Calculated properties

formula; space group; system; theory; remark; result; measured
IrNiGe2; P21/m; -; r²SCAN; -; average DOS within approximately ±0.2 eV of the Fermi level 0.244 states/eV per atom; -
YTaBr2Cl6; P1; -; PBE+D3(BJ); -; average distance between each Br atom and its closest neighbour 2.570 Å; -
Ga2AlSbAs2(11-20) slab; P3m1; d_slab = 4.1 Å; SevenNet-0 (machine-learned potential); -; γ_surf 0.4 J/m^2; -
BiSbSeTe2; R3m; two-dimensional crystal, 3-layer; LDA; doubtful; valence band maximum below the vacuum level 5.2 eV; -
Ge5Si7; P3m1; neutral Ge(Si) defect (site 4 of 7), Si-rich limit, 48-atom supercell; PET-OMat-S (machine-learned potential); -; energy of formation -0.1 eV; -
FeCoPtNi; Pmmm; Au(Pt) defect, doped with 25% gold and biaxially strained by -1% in the (001) plane (tetragonal {001}); PBE; -; "lattice parameter along the a axis 3.606 Å; b lattice parameter 3.627 Å; lattice parameter c 3.806 Å; average bond length at the dopant site (12 nearest neighbors) 2.621 Å; atomic volume change ΔΩ/Ω0 0.865 %"; -
HfO2; P42/nmc; neutral V(O) defect, 48-site supercell; PBEsol; -; "theoretical largest gap near EF 2.569 eV; theoretical ε(lowest unoccupied) − ε(highest occupied) 1.349 eV"; HfO2 (phase not stated): band gap = 6.0 eV (gate oxide)
Cd5S3SeTe(11-20) slab; R3m; d_slab = 8.5 Å; PBE; doubtful: it includes the strain energy of another functional's geometry; γ_surf 0.3 J/m^2; -
KNaLi6Pb2O8; P1; neutral V(Pb) defect (site 1 of 2), 36-site supercell; PBEsol+D3; -; "M_tot per cell 4 μ_B; maximum atom-resolved spin moment 0.483 μ_B"; -
MgIrAl2; Fm-3m; Ni(Mg) defect, sublattice concentration 1/8; PBE; -; "lattice parameter along the a axis 6.187 Å; average bond length at the dopant site (8 nearest neighbors) 2.546 Å; atomic volume change ΔΩ/Ω0 -1.243 %"; -
InAlPAs; P3m1; Zn(Al) defect (site 1 of 3), sublattice concentration 1/9; PET-OMAD-S+D3(BJ) (machine-learned potential); -; energy of substitution 1.0 eV; -
CdI2-type HfSe2; -; two-dimensional crystal, 2-layer; LDA; -; theoretical Eg^dir 1.371 eV; bulk HfSe2 (1T, P-3m1): smallest direct gap = 2.02 eV (reflectivity)
ordered Ta0.5Nb0.5C; P4/mmm; -; LDA; -; cell volume per atom 11 Å³ per atom; -
HfZr2TiO8; C222; -; PBEsol+U; doubtful: it includes the strain energy of another functional's geometry; alloy formation enthalpy from the C222 parent compounds HfTi3O8 and HfZr3O8 9.051 meV/atom; -
ordered In0.2Ga0.8Sb(11-20) slab; R3m; d_slab = 4.5 Å; PBE; -; electron affinity χ 3.9 eV; -
RhTaO4; I41md; (110) surface, 9.5 Å film; HSE06@PBE; -; valence band maximum below the vacuum level 7.5 eV; -
WC-type VN(11-20) slab; -; d_slab = 9.5 Å; PBEsol; -; electron work function 4.1 eV; VN (Fm-3m): work function = 2.75 eV (thermionic emission)
NiFe; -; slab model of the (001) surface, approx. thickness: 8 Å, orientation: {311} (parent cubic basis), substitution: Ru for outermost Fe; r²SCAN; doubtful; electron work function 4.5 eV; -
CoNiSi4; R-3m; Ga substituting for Si (10-fold site), 1 in 16; PBE; doubtful: it includes the strain energy of another functional's geometry; energy of substitution 0.4 eV; -
Hf2CN; P4/mmm; -; LDA; -; compression modulus 289 GPa; -
NbWSSe3; Pmm2; Sb(Nb) defect (next to 4 S and 2 Se), sublattice concentration 1/4; r2SCAN+rVV10; doubtful: the cells may differ in a second way, such as a distortion that only some of them made, so their differences needn't come from the stated change; energy of substitution 4.9 eV; -
InN(10-10) slab; -; d_slab = 15.3 Å; r2SCAN+D3(BJ)-ATM; -; electron affinity χ 4.9 eV; InN (P63mc): electron affinity = 5.8 eV (approximate value)
CuHFCl; R3m; Pb substituting for Cu, under -1% of biaxial strain in the (0001) plane (on the ordered crystal's own axes), 1 in 8; r2SCAN+rVV10; doubtful; M_tot per cell 1 μ_B; -
alpha-SnSe; Pnma; two-dimensional crystal, 2-layer; HSE06@PBE; -; theoretical band gap 1.3 eV; SnSe (alpha phase monolayer, staggered black-phosphorus type, Pnma): band gap = 2.12 eV (monolayer, film, 4.2 K, scanning tunneling spectroscopy)